Calculated properties

RPA@r2SCAN predicts that YLiO2 in R-3m has a ΔHf of -3.1 eV/atom.
r²SCAN gives SrHfO3 in Cmcm (+1% isotropic strain within the (001) plane) a minimum optical phonon frequency ω_min at the Γ point (imaginary modes negative) of -74.29 cm^-1, a mean high-frequency relative permittivity of 4.079 and a long-wavelength index of refraction (isotropic average) of 2.020.
GGA-PBEsol predicts that BeTe in P42/mnm (remark: without LO-TO splitting) has a highest optical phonon frequency at Γ of 511 cm^-1. In experiments on BeTe (F-43m), the highest zone-centre phonon is 461 cm⁻¹ (film, Raman scattering).
TASK predicts that YAlO3 in P21/m has a hole conductivity effective mass (directional harmonic mean) of 1.984 m0.
PET-OMat-S (machine-learned potential) predicts that Y2Sc2AlN5 in R-3m has a B0 of 177 GPa.
GGA-PBEsol gives PtAu in Pmmn an electronic density of states near the Fermi level (within about 0.2 eV) of 1.010 states/eV per atom, a mean Fermi velocity ⟨vF⟩ of 3.632 10⁵ m/s, a ħω_p (directional average) of 5.992 eV, a (ρλ)_avg over directions of 7.747 10⁻¹⁶ Ω m² and an energy per atom referenced to the CuPt-type structure of 29.80 meV/atom.
GGA-PBEsol predicts that AgLaPt in P4/nmm has an in-plane ρλ product of 16.12 10⁻¹⁶ Ω m², a ρ0λ along c of 16.63 10⁻¹⁶ Ω m², a polycrystalline Poisson's ratio ν (Hill average) of 0.331, a longitudinal sound velocity vl (polycrystalline) of 3.656 km s⁻¹, a vt (polycrystal) of 1.838 km s⁻¹ and a θD^el of 219.5 K.
GGA-PBEsol predicts that K2MgSiS4 in I-42m has a hole conductivity effective mass (directional harmonic mean) of 1.325 m0, a G_VRH of 15.71 GPa, a Hill Young's modulus EH of 39.90 GPa, an elastic stiffness coefficient c11 of 52.55 GPa, an elastic stiffness coefficient c12 of 12.24 GPa and an elastic stiffness coefficient c13 of 10.54 GPa.
r²SCAN gives HfSn2GeO8 in Imm2 a ΔHf of -2.3 eV/atom.
optB88-vdW predicts that Sc2SeS2 in Pm (remark: doubtful: it includes the strain energy of another functional's geometry) has a ΔHf of -2.0 eV/atom.
DFT-LDA gives Pd7Zn in Fm-3m an electronic density of states near the Fermi level (within about 0.2 eV) of 1.546 states/eV per atom.
SOGGA predicts that SnCoGe in F-43m has a B0 of 127 GPa.
HSE gives InGa5BP7 in R3m a V/N of 20 A^3/atom.
PET-OMat-S (machine-learned potential) predicts that TiCuCoAl in F-43m (keeping the TiIrCoAl lattice) (remark: without LO-TO splitting) has a highest optical phonon frequency at Γ of 282 cm^-1.
AM05 predicts that Mg2HgZn3Se6 in P3m1 has a calculated bandgap of 0.5 eV.
r²SCAN gives Y2Se2S in P-1 a V/N of 28 A^3/atom.
HSE gives Hg4Zn2S3Se3 in P3m1 (-1.5% isotropic strain within the (0001) plane) a V/N of 25 A^3/atom.
r²SCAN gives Cs3Au3P2 in R-3m a static relative permittivity of 12.
r2SCAN+D3(BJ) gives K2InBr5 in C2 (remark: doubtful: it includes the strain energy of another functional's geometry) a ΔHf of -1.7 eV/atom.
GGA-PBEsol gives Zn3Si in Pmmm a V/N of 14 A^3/atom.
r²SCAN gives Sc3Cu2Zn in P4/mmm (+1% uniaxial strain parallel to [110]) a mean transverse strain ε_trans of -0.272 %.
HSE gives BaCaZnCd in F-43m (keeping the BaCaZnIn lattice) a calculated bandgap of 0.0 eV.
r²SCAN gives Rh5Al in P4/mmm a ΔHf of -0.3 eV/atom.
r²SCAN gives RbKAuAs in P21/m a minimum optical phonon frequency ω_min at the Γ point (imaginary modes negative) of 42.93 cm^-1.